- As2Se3, 2D form: DFT-r2SCAN (remark: doubtful: it relaxed to a cell whose proportions differ from the given one's by over 8%; without LO-TO splitting) highest optical phonon frequency at Γ 292 cm⁻¹
- AlAs2Hg2Na in Ibam: MACE-MPA-0 (machine-learned potential) (remark: without LO-TO splitting) highest optical phonon frequency at Γ 310 cm⁻¹
- N2NbZr in P4/mmm: DFT-PBE (remark: without LO-TO splitting) highest optical phonon frequency at Γ 506 cm⁻¹
- K4P2Zn in R-3m, +0.5% isotropic strain within the (0001) plane: DFT-PBEsol (remark: without LO-TO splitting) highest optical phonon frequency at Γ 414 cm⁻¹ [experimental value: unstrained K4P2Zn (R-3m): highest zone-centre phonon 415 cm⁻¹ (powder, far-infrared absorption)]
- Ba2TiSiO6 in Fm-3m: rigid-ion Morse (force field) (remark: without LO-TO splitting) highest optical phonon frequency at Γ 775 cm⁻¹
- Hg2STe in P3m1, uniaxially strained by +1% along [0001]: PET-OMat-S (machine-learned potential) (remark: without LO-TO splitting) highest optical phonon frequency at Γ 220 cm⁻¹
- NbO3Rb in P4mm, constrained to the KNbO3 lattice: DFT-PBE (remark: without LO-TO splitting) highest optical phonon frequency at Γ 635 cm⁻¹
- Co5Ge3Ni3Si in P3m1: PET-OMat-S (machine-learned potential) (remark: without LO-TO splitting) highest optical phonon frequency at Γ 338 cm⁻¹
- KO3RbSn2 in R-3m: SevenNet-0+D3(BJ) (machine-learned potential) (remark: without LO-TO splitting) highest optical phonon frequency at Γ 610 cm⁻¹
- Al2As2GaP in P3m1: DFT-PBEsol (remark: without LO-TO splitting) highest optical phonon frequency at Γ 420 cm⁻¹
- C2SiZr in P3m1, -0.8% isotropic strain within the (0001) plane: DFT-r2SCAN (remark: without LO-TO splitting) highest optical phonon frequency at Γ 845 cm⁻¹
- Cd3Se2Te2Zn in P3m1, uniaxially strained by -4.5% along [0001], zero transverse strain: DFT-PBE (remark: without LO-TO splitting) highest optical phonon frequency at Γ 218 cm⁻¹